We ran rVV10 on monoclinic Sc4PAsBi2 (P2/m) (under 1.5 GPa) and found that its V/N is 23.2 Å³/atom.

As measured, unstrained CdO (Fm-3m) has a volume of 12.94 Å³/atom (diffraction). We ran r²SCAN on wurtzite CdO ([1-100] axis strained uniaxially by +2%) and found that its V/N is 16.4 Å³/atom.

When Mo2Ru (I4/mmm) is calculated with GGA-PBEsol, the lowest zone-centre optic mode frequency (negative when imaginary) is 116.9 1/cm.

We ran PET-OMat-S (machine-learned potential) on tetragonal RuRh4Ti5 (P4/mmm) (remark: without LO-TO splitting) and found that its highest Γ-point phonon frequency is 296 1/cm.

When tetragonal CdIn2SiAs4 (I-42m) is calculated with PET-OMAD-S (machine-learned potential) (remark: without LO-TO splitting), the highest Γ-point phonon frequency is 366 1/cm.

We ran GGA-PBEsol on trigonal In2GaAlAs4 (P3m1) and found that its V/N is 25.4 Å³/atom.

We ran GGA-PBEsol on tetragonal MgZnO2 (P4/mmm) ([110] axis strained uniaxially by +0.5%) and found that its V/N is 9.6 Å³/atom.

In experiments on Na3Sb (hexagonal, Na3As type, P63/mmc), the band gap is 1.1 eV (n-type). When hexagonal Na3Sb (P63/mmc) (at 8 GPa) is calculated with TPSSh, the calculated electronic band gap is 1.75 eV.

We ran r²SCAN on orthorhombic SrMg2O3 (Immm) and found that its incompressibility is 125 GPa.

Experimentally, unstrained Cu2ZnSnSe4 (tetragonal, I-4) has a band gap of 1.0 eV. We ran HISS on kesterite Cu2ZnSnSe4 (I-4) (+4.5% shear strain between [110] and [001]) and found that its calculated electronic band gap is 1.33 eV.

We ran r²SCAN on orthorhombic AgAl3 (Pmmm) and found that its electron-phonon interaction constant lambda is 0.454 and its electron mean free path (EMFP) at 300 K is 14.53 nm.

When rhombohedral VS2 (R3m) ([1-100] axis strained uniaxially by -2.4%) is calculated with r²SCAN+D3(BJ), the N(E) within ~0.2 eV of EF is 0.210 states/eV per atom, the average Fermi velocity is 1.584 10⁵ m/s, the spin polarization near EF is -67.51 %, the highest spin moment of any atom is 0.936 μB, the elastic strain energy is 5.331 meV atom⁻¹ and the uniaxial tensile stress (negative in compression) is -4.101 GPa.